{"compound": "In3GaSb4", "space_group": "R3m", "system": "+0.75% uniaxial strain along [0001]", "method": "PBE", "energy difference ΔE with respect to the unstrained lattice [meV per atom]": 0.363, "σ_uniaxial (tensile > 0) [GPa]": 0.462}
{"compound": "LuGa2AlO6", "space_group": "Cm", "method": "PBEsol", "CBM effective mass [m₀]": 0.34}
{"compound": "Sr2Bi2O4BrCl", "space_group": "Amm2, #38", "method": "PBE", "average volume per atom [A^3/atom]": 21.6}
{"compound": "TaNbCN", "space_group": "C2", "method": "LDA", "density of states within about 0.4 eV of the Fermi energy [states/eV per atom]": 0.476, "energy difference ΔE with respect to the Imm2 ordered configuration [meV per atom]": -0.270}
{"compound": "NiAl3", "space_group": "R-3m, #166", "system": "uniaxial strain ∥ [0001]: -0.75%", "method": "PBE", "density of states within about 0.2 eV of the Fermi energy [states/eV per atom]": 0.304, "Fermi-surface average of v_F [10⁵ m/s]": 6.663, "energy difference ΔE with respect to the unstrained lattice [meV per atom]": 0.393, "σ_uniaxial (tensile > 0) [GPa]": -1.232}
{"compound": "PdIrSi2", "space_group": "Pmm2", "system": "on the lattice of PdNiSi2", "method": "PBEsol", "average distance from each atom to its closest neighbor [Å]": 2.356, "⟨d_NN⟩ (Ir site, 10-fold coordination) [Å]": 2.603}
{"compound": "RbBr", "space_group": "Pm-3m, #221", "system": "ε_biax = -1% in the (001) plane", "experimental value": "unstrained RbBr (rocksalt, Fm-3m): band gap = 7.4 eV", "method": "GW (G0W0@PBE)", "theoretical band gap [eV]": 6.91}
{"compound": "PbRu2SnO6", "space_group": "P4/mmm, #123", "system": "at 4 GPa", "method": "SevenNet-l3i5 (machine-learned potential)", "average volume per atom [A^3/atom]": 12.4}
{"compound": "SnSi7", "space_group": "P-43m, #215", "system": "in the unit cell of GeSi7", "method": "LDA", "B_0 [GPa]": 111}
{"compound": "Zr4Ti3N7", "space_group": "C2/m, #12", "system": "ε_biax = -2% in the (001) plane", "method": "PBEsol", "average volume per atom [A^3/atom]": 10.5}
{"compound": "Pt5Co4Pd", "space_group": "P4/m, #83", "method": "PBEsol", "density of states within about 0.2 eV of the Fermi energy [states/eV per atom]": 1.426, "spin polarization near E_F [%]": -57.94, "highest spin moment of any atom [μ_B]": 1.880}
{"compound": "HfZrO4", "space_group": "Cmmm, #65", "method": "revTPSS", "theoretical lowest direct band-gap energy E_dir [eV]": 3.816}
{"compound": "rutile TiO2", "system": "ε_biax = -0.75% in the (001) plane", "method": "Buckingham (force field)", "min. optical phonon freq. at Γ (imag. as negative) [cm⁻¹]": 131.1}
{"compound": "ZrSnS3Se", "space_group": "P3m1, #156", "system": "ε_biax = -3.6% in the (0001) plane", "method": "MACE-MPA-0+D3(BJ) (machine-learned potential)", "average volume per atom [A^3/atom]": 21.7}
{"compound": "IrAl5Cu", "space_group": "P-6m2", "method": "r²SCAN", "theoretical band gap [eV]": 0.00}
{"compound": "PbSnSSe", "space_group": "Amm2, #38", "system": "at 4 GPa", "method": "r²SCAN", "maximum distance from Pb to its first-shell neighbors [Å]": 2.954, "volumetric strain [%]": -8.992}
{"compound": "Pb2SnTiO6", "space_group": "P21/c, #14", "method": "PBEsol", "average volume per atom [A^3/atom]": 12.7}
{"compound": "Ca2BiNbO6", "space_group": "I4/m, #87", "system": "in the unit cell of Ca2BiVO6", "method": "PBE", "average distance from each atom to its closest neighbor [Å]": 2.082, "⟨d_NN⟩ (Nb site, 6-fold coordination) [Å]": 1.965}
{"compound": "Sr2CaTi3O9", "space_group": "P4/mmm", "system": "at 6 GPa", "method": "HSE06", "theoretical band gap [eV]": 3.40}
{"compound": "TaNbP2", "space_group": "Cm, #8", "method": "PET-OMat-S (machine-learned potential)", "average volume per atom [A^3/atom]": 16.1}
{"compound": "MgCd4O5", "space_group": "R3m, #160", "method": "PBE", "average volume per atom [A^3/atom]": 16.1}
{"compound": "In3PSb2", "space_group": "P3m1, #156", "method": "PET-MAD-S 1.6 (machine-learned potential)", "remark": "without LO-TO splitting", "highest-frequency Γ mode without LO–TO splitting [cm⁻¹]": 298}
{"compound": "GdPtAl", "space_group": "Pnma", "method": "PBE+U", "lattice parameter along the a axis [Å]": 7.039, "lattice parameter b [Å]": 4.444, "unit-cell parameter c [Å]": 7.796}
{"compound": "Li2Ga", "space_group": "P-62m, #189", "experimental value": "Li2Ga (Cmcm): formation enthalpy = -73.8 kJ/mol (by direct reaction calorimetry)", "method": "r²SCAN", "ΔH_f [eV per atom]": -0.25}
{"compound": "cubic SrVO3", "space_group": "Pm-3m", "system": "-2.4% biaxial strain in the (110) plane", "method": "PBEsol", "ρ_calc [g cm⁻³]": 5.761, "average distance from each atom to its closest neighbor [Å]": 2.032, "distance from oxygen to the closest atom in its first coordination shell [Å]": 1.862, "maximum distance from O to its first-shell neighbors [Å]": 1.901, "lattice strain perpendicular to the (110) planes [%]": 1.669}
{"compound": "LaSi2", "space_group": "P4132", "system": "on the lattice of SrSi2", "method": "PBEsol", "density of states within about 0.4 eV of the Fermi energy [states/eV per atom]": 0.733, "C11 [GPa]": -62.27, "C12 [GPa]": 129.9, "C44 [GPa]": 17.72}
{"compound": "Mn6AgAlC2", "space_group": "P4/mmm, #123", "method": "PBE", "density of states within about 0.2 eV of the Fermi energy [states/eV per atom]": 0.651, "spin polarization near E_F [%]": -13.62, "highest spin moment of any atom [μ_B]": 3.015}
{"compound": "NaLiFe2Sb2", "space_group": "P4mm, #99", "method": "MACE-MPA-0 (machine-learned potential)", "min. optical phonon freq. at Γ (imag. as negative) [cm⁻¹]": 27.73}
{"compound": "CuInMn2O6", "space_group": "C2/c, #15", "method": "r²SCAN", "highest spin moment of any atom [μ_B]": 3.580}
{"compound": "tetragonal LiYO2", "method": "PBEsol", "static dielectric constant": 28.2}
{"compound": "InB3Sb4", "space_group": "P-43m, #215", "method": "r2SCAN+D4", "min. optical phonon freq. at Γ (imag. as negative) [cm⁻¹]": 75.07}
{"compound": "PbS", "space_group": "Cmcm", "experimental value": "PbS (rocksalt, Fm-3m): formation enthalpy = -98.3 kJ/mol (300 K)", "method": "vdW-DF2", "ΔH_f [eV per atom]": -0.84}